DFT results

Cs$_{3}$NbSeTe$_{3}$ [R3m, rhombohedral] by PBEsol => orientationally averaged effective hole mass (harmonic average) 1.127 mₑ, elastic constant C$_{11}$ 14.03 GPa, elastic constant C$_{12}$ 9.04 GPa, elastic constant C$_{13}$ 8.68 GPa, elastic constant C$_{33}$ 21.55 GPa
La$_{2}$AsTe [P4/mmm, tetragonal] by HSE06 => elastic-constant Debye temperature T$_{D}$ 253.8 K
Al2GaInP4 [Amm2, No. 38] by WC => volume 21.6 Å³ per atom
Ti$_{6}$O [P$\bar{3}$1m, trigonal], +2% uniaxial strain along [11-20] by LDA => volume 14.5 Å³ per atom; vs measured: unstrained Ti6O (P-31m): volume = 15.43 Å³/atom (diffraction)
In$_{5}$GaAs$_{3}$PSb$_{2}$ [P1, triclinic], -2.4% biaxial strain in the (010) plane by r²SCAN+D3(BJ)-ATM => volume 28.0 Å³ per atom
Pb2In2STe4 [R3m] by r²SCAN+rVV10 => electronic density of states near the Fermi level (within about 0.2 eV) 0.221 states/eV per atom
Pt$_{3}$Au$_{2}$Cu [P$\bar{3}$m1, trigonal], -1% uniaxial strain along [1-100] by r2SCAN => minimum optical phonon frequency ω$_{min}$ at the Γ point (imaginary modes negative) 26.25 cm-1
Sr$_{2}$Zn$_{3}$CdO$_{6}$ [C2, monoclinic] by PBEsol (remark: without LO-TO splitting) => highest optical phonon frequency at Γ 614 cm-1
Sc$_{2}$SiGe [Amm2, orthorhombic], +2.25% shear strain between [010] and [001] by LDA => electronic density of states near the Fermi level (within about 0.2 eV) 0.533 states/eV per atom, Fermi-surface average of v$_{F}$ 4.191 10⁵ m/s
SrSnS2 [P21/m] by HSE06 => calculated direct band gap 0.927 eV
InSn [P$\bar{6}$m2, hexagonal] by r2SCAN => volume 26.7 Å³ per atom
Lu$_{3}$TlC [Pm$\bar{3}$m, cubic] by LDA (remark: without LO-TO splitting) => highest optical phonon frequency at Γ 391 cm-1
Ti$_{3}$Mo$_{5}$ [Cmmm, orthorhombic] by r2SCAN => calculated E$_{g}$ 0.00 eV
SrLa$_{2}$AlC [P4/mmm, tetragonal] by OFR2 => volume 28.2 Å³ per atom
Zr$_{2}$S$_{2}$SeTe [P3m1, trigonal] by rev-vdW-DF2 => elastic constant C$_{33}$ 40.63 GPa, elastic constant C$_{44}$ 11.33 GPa, Poisson's ratio (Hill) 0.239
MnS$_{2}$ [R$\bar{3}$m, rhombohedral], +3.6% biaxial strain in the (0001) plane, other dimensions held by N12 => largest on-site spin moment 2.891 Bohr magnetons; vs measured: unstrained MnS2 (pyrite, Pa-3): ordered moment = 5 μB (for Mn)